{"formula": "HfZrSn4S12", "case": "nanosheet", "xc": "DFT-PBE", "electron affinity χ [eV]": 5.66}
{"formula": "ScIn2AlN4", "sg": "Cm, monoclinic", "case": "(010)-oriented surface, film 8.5 angstroms in thickness", "xc": "DFT-PBEsol", "electron affinity χ [eV]": 3.72}
{"formula": "Janus SnSSe", "sg": "P3m1, trigonal", "case": "nanosheet, 2 layers thick", "xc": "PBE+D3(BJ)", "remark": "doubtful", "electron affinity χ [eV]": 5.03}
{"formula": "InGaAl3As5", "sg": "R3m, rhombohedral", "case": "(11-20)-oriented surface, film 6.2 angstroms in thickness", "xc": "PW91", "electron affinity χ [eV]": 4.75}
{"formula": "ilmenite sodium niobate", "case": "(10-11)-oriented surface, film 13.3 angstroms in thickness", "xc": "DFT-PBEsol", "electron affinity χ [eV]": 2.69}
{"formula": "α-germanium selenide", "sg": "Pnma, orthorhombic", "case": "nanosheet, 3 layers thick", "xc": "DFT (LDA)", "electron affinity χ [eV]": 3.83, "experimental value": "GeSe (Pnma): electron affinity 4.27 eV (ionisation energy less the band gap)"}
{"formula": "YNbO4", "sg": "P21", "case": "(001) surface, 5.3 Å film", "xc": "DFT-PBE", "electron affinity χ [eV]": 1.14}
{"formula": "monoclinic gallium oxide", "case": "(100)-oriented surface, film 17.9 angstroms in thickness", "xc": "DFT-PBE", "electron affinity χ [eV]": 4.99, "experimental value": "electron affinity 4 eV (single crystal, (100) face, photoemission spectroscopy)"}
{"formula": "In2GaP3", "sg": "I-4m2, tetragonal", "case": "(100)-oriented surface, film 8.2 angstroms in thickness", "xc": "HSE06@PBE", "electron affinity χ [eV]": 3.71}
{"formula": "cubic barium chloride", "case": "(110)-oriented surface, film 10.3 angstroms in thickness", "xc": "DFT-r2SCAN", "electron affinity χ [eV]": 1.02}
{"formula": "MgZnO2", "sg": "R-3m", "case": "(11-20) surface, 6.1 Å film", "xc": "DFT-PBE", "electron affinity χ [eV]": 3.91}
{"formula": "tantalum pentoxide", "sg": "Cmmm, orthorhombic", "case": "(010)-oriented surface, film 13.0 angstroms in thickness", "xc": "HSE06@PBE", "electron affinity χ [eV]": 4.03, "experimental value": "Ta2O5 (phase not stated): electron affinity 3.2 eV"}
{"formula": "In4GaP2As3", "sg": "R3m, rhombohedral", "case": "(11-20)-oriented surface, film 4.2 angstroms in thickness", "xc": "PBE+D3", "electron affinity χ [eV]": 3.59}
{"formula": "BN", "sg": "Fmm2", "case": "sheet, 1 layer", "xc": "DFT-PBE", "electron affinity χ [eV]": 1.16, "experimental value": "BN (cubic, F-43m): electron affinity -0.3 eV"}
{"formula": "wurtzite magnesium oxide", "sg": "P6_3mc, hexagonal", "case": "(10-10)-oriented surface, film 5.7 angstroms in thickness", "xc": "HSE06@PBE", "electron affinity χ [eV]": 2.33, "experimental value": "MgO (Fm-3m): electron affinity 0.85 eV"}
{"formula": "lanthanum copper oxysulfide", "sg": "P-6m2, hexagonal", "case": "(11-20)-oriented surface, film 6.0 angstroms in thickness", "xc": "DFT-HSE06", "electron affinity χ [eV]": 1.60}
{"formula": "LiGaO2", "sg": "Pna21", "case": "(100) surface, 8.1 Å film", "xc": "SCAN", "electron affinity χ [eV]": 3.59}
{"formula": "hafnium titanate", "sg": "C2/m, monoclinic", "case": "(100)-oriented surface, film 15.0 angstroms in thickness", "xc": "WC", "electron affinity χ [eV]": 3.87}
{"formula": "monoclinic ZrO2", "sg": "P21/c", "case": "(010) surface, 7.8 Å film", "xc": "DFT-r2SCAN", "electron affinity χ [eV]": 1.26, "experimental value": "ZrO2 (phase not stated): electron affinity 2.5 eV"}
{"formula": "Sr2TiSnO6", "sg": "I4/m, tetragonal", "case": "(100)-oriented surface, film 5.7 angstroms in thickness", "xc": "WC", "electron affinity χ [eV]": 2.21}
{"formula": "YCN", "sg": "C2/m, monoclinic", "case": "(010)-oriented surface, film 9.3 angstroms in thickness", "xc": "rev-vdW-DF2", "electron affinity χ [eV]": 2.76}
{"formula": "KInS2", "sg": "R-3m, rhombohedral", "case": "(11-20)-oriented surface, film 7.8 angstroms in thickness", "xc": "HSE06@PBE", "electron affinity χ [eV]": 2.53}
{"formula": "Li2ClBr", "sg": "P4/mmm, tetragonal", "case": "(110)-oriented surface, film 16.0 angstroms in thickness", "xc": "DFT-PBEsol", "electron affinity χ [eV]": 1.40}
{"formula": "SnGe", "sg": "F-43m", "case": "(110) surface, 11.0 Å film, hydrogen-capped", "xc": "RPBE", "electron affinity χ [eV]": 3.93}